First-principles data

DFT-PBE gives a 2D sheet of SnSeTe (remark: doubtful) a work function Φ of 5.4 eV.
When SiO2 (amorphous, silica glass) is measured, the bulk modulus is 37 GPa. PET-MAD-S 1.6 (machine-learned potential) gives SiO2 (#141) a compression modulus of 239 GPa.
Experiment gives NaS (R-3m) a volume of 26.23 Å³/atom (diffraction). DFT-PBE gives NaS (#194) a volume per atom of 28 Å^3/atom.
DFT (r2SCAN) gives LuYAl2O6 (P4/mmm) an E_f of -3.5 eV/atom.
DFT-PBE predicts that ordered Ge0.5Si0.5O2 (#65) (+2% biaxial strain in (100), no Poisson relaxation) has a theoretical bandgap of 2.2 eV.
DFT-PBEsol predicts that PtCoOSe (R3m) (remark: doubtful) has a density of states within about 0.2 eV of the Fermi energy of 0.476 states/eV per atom.
PBE+SOC predicts that ZrTiSi2 (P21/m) (+1.6% biaxial strain in the (001) plane) has a density of states within about 0.2 eV of the Fermi energy of 0.305 states/eV per atom.
LAK gives NaAs (F-43m) a density of states within about 0.2 eV of the Fermi energy of 2.233 states/eV per atom and an average Fermi velocity of 2.442 10⁵ m/s.
DFT (r2SCAN) gives AuAgSn3 (C2) (+1.5% uniaxial strain along [100]) a maximum distance from Au to its first-shell neighbors of 2.963 Å and a mean strain normal to the load axis of -0.527 %.
DFT-PBE predicts that ordered W0.25Mo0.75N (#164) (-2% biaxial strain parallel to (0001)) has an ε_zz (z normal to the (0001) plane) of 1.153 %.
optB86b-vdW predicts that ScInO3 (#12) (remark: doubtful: it includes the strain energy of another functional's geometry) has an E_f of -2.7 eV/atom.
DFT-PBE predicts that TaSiC2 (#186) (under 12 GPa) has a ΔV/V of -5.290 %.
DFT (r2SCAN) predicts that PrLuAgZn (#99) (constrained to the PrScAgZn lattice) has a theoretical bandgap of 0.0 eV.
PET-OMAD-S+D3(BJ) (machine-learned potential) predicts that ordered Hf0.5Zr0.5Se2 (#164) ([1-100]–[11-20] shear strain: +3.6%) has a lowest optical-branch frequency at the BZ center (negative for an imaginary mode) of 33.99 cm⁻¹.
When CaCl2 (Pnnm) is measured, the volume is 28.09 Å³/atom (diffraction). DFT-PBEsol gives CaCl2 (#225) a volume per atom of 24 Å^3/atom.
HSE06@PBE predicts that Ca3PbF8 (Cmmm) (+3% biaxial strain in the (001) plane) has a theoretical bandgap of 6.3 eV.
WC gives GeHg2SnO5 (#156) (under 3 GPa) a density of states within about 0.2 eV of the Fermi energy of 0.156 states/eV per atom.
DFT-PBEsol predicts that Ba2ZrRuO6 (#123) (remark: doubtful) has a net magnetization of 0.1 μB per atom.
DFT-PBEsol gives MoCo2 (#227) a ρ of 10.21 g/cm³, an average nearest-neighbor distance ⟨d_NN⟩ of 2.441 Å, a lattice constant a of 6.528 Å and an average of the 16 shortest interatomic distances from the Mo site of 2.737 Å.
WC gives half-Heusler TaFeSb (#216) (+0.5% biaxial strain parallel to (001)) (remark: doubtful) a conduction-band effective mass of 0.34 m0.
HSE06@PBE predicts that ordered In1.5Ga0.5O3 (#146) (+1.5% biaxial strain parallel to (0001)) has a theoretical direct band gap of 2.914 eV.
DFT (r2SCAN) predicts that ZrV6N7 (#148) has a density of states within about 0.4 eV of the Fermi energy of 0.680 states/eV per atom.
DFT-PBEsol gives a 2D sheet of BiSb3SeTe5 (remark: doubtful) a VBM depth below vacuum of 5.1 eV.
DFT-PBEsol gives BaTaAsO2 (#123) (remark: without LO-TO splitting) a highest optical phonon frequency at Γ of 354 cm⁻¹.